Calculated properties

GGA-PBEsol predicts that a Na substitutional on Nb in Nb<sub>4</sub>N<sub>5</sub> (space group I4/m) (1 of 16 replaced) has a substitutional energy of 3.01 eV.
GGA-PBEsol gives the (11-20) surface of Al4NP3 (space group R3m) (9.2 Å film) an ionisation energy of 5.52 eV.
PBEsol+DMFT gives MgSc<sub>2</sub>Fe (space group P4/mmm) a largest paramagnetic-state d-shell local moment at long times of 0.211 Bohr magnetons, a largest unscreened (instantaneous) d-shell local moment of 1.661 Bohr magnetons and a quasi-particle mass in units of the bare band mass of 1.156.
HSE06 gives a P substitutional on As in Th3P4-type Pa<sub>3</sub>As<sub>4</sub> (1 of 16 replaced) a near-Fermi-level density of states (DOS, window half-width ≈ 0.4 eV) of 0.907 states/eV per atom.
r²SCAN predicts that a neutral Co-on-Te antisite defect in CoTeBr (space group C2/m) (36-site supercell) (remark: doubtful) has a net spin magnetic moment per cell of 5 Bohr magnetons and a largest atomic spin magnetic moment of 2.304 Bohr magnetons.
HSE06 gives a Cd substitutional on Zn in ZnBF<sub>5</sub> (space group C2/c) (1 of 4 replaced) a calculated widest gap in the density of states around E<sub>F</sub> of 7.447 eV and a calculated E<sub>LUMO</sub> − E<sub>HOMO</sub> of 7.447 eV.
r²SCAN+SOC predicts that a Ti substitutional on Ta (site 3 of 3) in Ta<sub>5</sub>NbN<sub>3</sub> (space group R3) (1 of 20 replaced) (remark: doubtful: it includes the strain energy of another functional's geometry) has a substitutional energy of -1.15 eV.
HSE06 gives PdAu<sub>2</sub>(11-20) (space group R-3m) (film thickness 8.5 Å) (remark: doubtful: it includes the strain energy of another functional's geometry) a surface energy σ of 1.23 J/m^2.
AM05 gives Rb<sub>2</sub>TeBr<sub>3</sub>ClI<sub>2</sub> (space group Cm) a harmonic mean of the directional hole effective masses of 1.232 m₀.
r²SCAN gives a neutral Rh-on-Au antisite defect in YRhAu<sub>2</sub> (space group P4/mmm) (32-site supercell) an avg. 1NN radial relaxation around the defect (+ outward, − inward) of -0.031 Å and a maximum host-atom displacement of 0.087 Å.
r²SCAN+rVV10 gives a P substitutional on Se (site 3 of 4) in Mn<sub>3</sub>Se<sub>4</sub>Te<sub>2</sub> (space group P3m1) (1 of 16 replaced) an a-axis length of 3.672 Å, a length of lattice vector c of 17.23 Å, an average distance from the impurity site to the 3 nearest atoms of 2.401 Å and a ΔV/V (per-atom volumes) of -1.058 %.
MS-PBEl predicts that a two-dimensional (2D) nanosheet of ZrSnSe<sub>4</sub> (space group Cmc2<sub>1</sub>) (1-layer slab) (remark: doubtful: it includes the strain energy of another functional's geometry) has a formation enthalpy of -0.85 eV/atom.
r²SCAN gives Cs<sub>5</sub>CuSb<sub>2</sub>(11-20) (space group R-3m) (film thickness 6.3 Å) a surface energy σ of 0.18 J/m^2.
HSE06 predicts that BaAg<sub>2</sub>VS<sub>4</sub>(010) (space group I222) (film thickness 10.5 Å) (remark: doubtful: the run may have ended in a false, metastable or unconverged electronic or spin state) has an electron work function of 5.45 eV.
GGA-PBEsol gives TiNbC (space group R3m) a volume per atom of 13.3 Å^3/atom.
GGA-PBEsol gives the (100) surface of Fe<sub>2</sub>P (diiron phosphide) (space group Pnma) (film thickness 11.0 Å) a calculated VBM–CBM gap of 0.00 eV. In the lab, bulk Fe2P (P-62m) shows a band gap of 0 eV (metallic, no gap).
r²SCAN+SOC predicts that a neutral Sb-on-Hf antisite defect (15-fold site) in Hf<sub>10</sub>PtSb<sub>5</sub> (space group C2) (relative to the pure elements, supercell of 32 atoms) (remark: doubtful: it includes the strain energy of another functional's geometry) has a ΔE<sub>f</sub> of 1.81 eV.
r²SCAN+rVV10 gives a Fe substitutional on Zn (site 1 of 8) in ZnS (zinc sulfide) (space group P3m1) (1 of 24 replaced) (remark: doubtful: the run may have ended in a false, metastable or unconverged electronic or spin state) a substitutional energy of 1.34 eV.
r²SCAN gives Mn<sub>4</sub>CoCu<sub>7</sub>Al<sub>4</sub> (space group P-43m) a magnetic moment of 1.01 μ_B/atom.
r²SCAN gives Pd<sub>6</sub>Ga<sub>6</sub>AlCd<sub>2</sub> (space group R-3) a formation enthalpy of -0.51 eV/atom.
r²SCAN gives ZrRh<sub>5</sub>Al<sub>4</sub>(101) (space group P4/mmm) (film thickness 8.7 Å) a surface energy σ of 2.55 J/m^2.
SevenNet-l3i5 (machine-learned potential) gives CaAgF<sub>4</sub> (space group I4/mcm) a volume per atom of 14.4 Å^3/atom.
MS1 predicts that SnPt<sub>2</sub>SSe<sub>5</sub> (space group Cm) (remark: doubtful: it includes the strain energy of another functional's geometry) has a formation enthalpy of -0.37 eV/atom.
r²SCAN predicts that the (001) surface of WRh3 (space group Pmmn) (14.2 Å film) has an electron work function of 4.94 eV.
r²SCAN+D3(BJ)-ATM+SOC gives Sc<sub>2</sub>ZrAl<sub>5</sub> (space group I4/mmm) a near-Fermi-level density of states (DOS, window half-width ≈ 0.2 eV) of 0.489 states/eV per atom.
EAM (force field) gives CoPt<sub>3</sub>Ni<sub>3</sub>(11-20) (space group R3m) (film thickness 4.0 Å) a surface energy σ of 2.49 J/m^2.
r²SCAN gives Pd<sub>8</sub>Al (space group I4/mmm) a near-Fermi-level density of states (DOS, window half-width ≈ 0.2 eV) of 1.027 states/eV per atom.
PET-OMat-S (machine-learned potential) gives a neutral Tl vacancy (10-fold site) in Tl<sub>3</sub>CoCl<sub>5</sub> (space group I4/mcm) (relative to the pure elements, supercell of 36 atoms) a ΔE<sub>f</sub> of 1.57 eV.
HSE06 predicts that the (10-10) surface of Ni5Si (space group P-62m) (3.7 Å film) (remark: doubtful) has an electron work function of 3.86 eV.
LDA predicts that ordered MgSe<sub>0.5</sub>Te<sub>0.5</sub>(110) (space group P4/mmm) (film thickness 11.4 Å) has a calculated lowest direct band-gap energy E<sub>dir</sub> of 1.057 eV.
HLE16 gives Ge substituting for Bi in Bi2Al4O9 (space group Pbam) (1 in 4) a calculated widest gap in the density of states around E<sub>F</sub> of 2.147 eV and a calculated E<sub>LUMO</sub> − E<sub>HOMO</sub> of 2.147 eV.
MS-PBEl predicts that BaSi2 (space group P4332) has a calculated widest gap in the density of states around E<sub>F</sub> of 0.284 eV and a calculated E<sub>LUMO</sub> − E<sub>HOMO</sub> of 0.284 eV. As measured, BaSi2 (Pnma) has a band gap of 1.3 eV.